Computed values

DFT (PBE) predicts that Ti3S2Se4 (No. 156) has a N(E) within ~0.2 eV of EF of 0.285 states/eV per atom.
DFT-LDA predicts that Co6PtPd intermetallic (No. 123) has a N(E) within ~0.2 eV of EF of 1.224 states/eV per atom, a spin polarization near the Fermi level of -64.48 % and a maximum local spin moment of 1.727 μB.
SevenNet-0 (machine-learned potential) gives barium silver selenide (BaAg2Se2) (No. 139) (-2% biaxial strain in the (001) plane) (remark: without LO-TO splitting) a highest optical phonon frequency at Γ of 153 cm^-1.
DFT-LDA gives magnesium zinc oxide (MgZnO2) (No. 160) (remark: without LO-TO splitting) a highest optical phonon frequency at Γ of 632 cm^-1.
DFT (PBEsol) gives NbW2Ga6 intermetallic (No. 21) an E_form of 0.00 eV per atom.
DFT-LDA gives indium aluminum oxide (InAlO3) (No. 155) a lattice constant a of 5.152 angstrom, a unit-cell edge length c of 13.48 angstrom, a crystal density of 6.100 g/cm3 and a nearest-neighbor distance averaged over all atoms of 1.957 angstrom.
Measurements on unstrained Ru (P63/mmc) find a volume of 13.55 Å³/atom (diffraction). DFT-LDA predicts that Ru (-1.2% biaxial strain in the (11-20) plane) has a V/N of 12.9 Å³ per atom.
In the lab, NiF2 (P42/mnm) shows an ordered moment of 2 μB (tetragonal, for Ni, 23 K). DFT (PBE) predicts that rutile NiF2 has a maximum local spin moment of 1.576 μB.